Computed values

[PBE] Sc2CO [P-6m2]: volume per atom = 14.1 Å³ per atom
[PBEsol] ordered Ta₀.₅Nb₀.₅P [Cm]: volume per atom = 15.5 Å³ per atom
[PBEsol] alpha-NaS [P6̄2m]: volume per atom = 21.9 Å³ per atom; vs measured: NaS (R-3m): volume 26.23 Å³/atom (diffraction)
[PET-OMat-S (machine-learned potential)] CoLuMnO₄ [R3m]: volume per atom = 12.4 Å³ per atom
[LDA] CoNiRuSi₆ [Imm2], under +1.5% shear between [100] and [001]: calculated band gap = 0.00 eV
[PBEsol] RuSe₂ [Pnnm] (remark: doubtful): static ε_r = 26.1
[SevenNet-l3i5 (machine-learned potential)] RuNiSi4 [P4/mmm], +1.5% biaxial strain in the (110) plane (remark: doubtful: it relaxed to a cell whose proportions differ from the given one's by over 8%): volume per atom = 14.3 Å³ per atom
[HSE06@PBE] Sb2Se3, sheet: calculated band gap = 1.22 eV
[LDA] Ba₂Br₂O [Ibam], with the lattice vectors of Ba₂OI₂: calculated minimum vertical band gap = 3.075 eV
[MS2] GaGe [P6₃mc] (remark: doubtful: it includes the strain energy of another functional's geometry): enthalpy of formation = 0.20 eV atom⁻¹
[PBE] ordered Hg₀.₁₂₅Zn₀.₈₇₅Se₀.₅S₀.₅ [Pm], (001) biaxial strain, ε = +1%: first-shell Se bond distance (max.) = 2.663 Å, relative change in the (001) interplanar spacing = -0.597 %
[GFN1-xTB (tight binding)] zinc-blende SiGe [F-43m]: polycrystalline shear modulus in the Voigt-Reuss-Hill approximation = 38.81 GPa, Young's modulus (Voigt–Reuss–Hill average) = 99.55 GPa, E − E(Pmna) = 18.47 meV atom⁻¹
[LDA] CuMgSSe [P3m1]: average DOS within approximately ±0.2 eV of the Fermi level = 0.500 states/eV per atom, ⟨v_F⟩ = 3.697 10⁵ m/s
[PET-OMat-S (machine-learned potential)] HfTi3Si4 [Pm], Pm order with 30% unlike pairs: enthalpy of formation = -0.77 eV atom⁻¹
[LDA] ordered MoS₀.₂₅Se₀.₂₅Te₁.₅ [P3m1], (0001) biaxial strain, ε = -1.6%: strain energy = 7.344 meV atom⁻¹, mean in-plane stress σ_∥ (positive = tensile) = -3.220 GPa
[PET-OMat-S (machine-learned potential)] α-N₄Si₃, (0001) biaxial strain, ε = +0.5%: volume per atom = 10.7 Å³ per atom; vs measured: unstrained N4Si3 (P31c): volume 10.49 Å³/atom (diffraction)